Calculated properties

## CaF2-type platinum dialuminide
r2SCAN meta-GGA results
formation energy: -0.98 eV per atom
measured: formation enthalpy = -252 kJ/mol (quoted from the de Boer and Pretorius compilations)

## Sc2Cu2Ga in P4/mbm, +2.4% uniaxial strain along [110]
AM05 results
calculated band gap: 0.00 eV

## Fe3Pt2Ni in C2/m
DFT (PBEsol) results
formation energy: -0.09 eV per atom

## La2NOPd4Si4 in P4/mmm
MS1 results
remark: doubtful: it includes the strain energy of another functional's geometry
formation energy: -1.11 eV per atom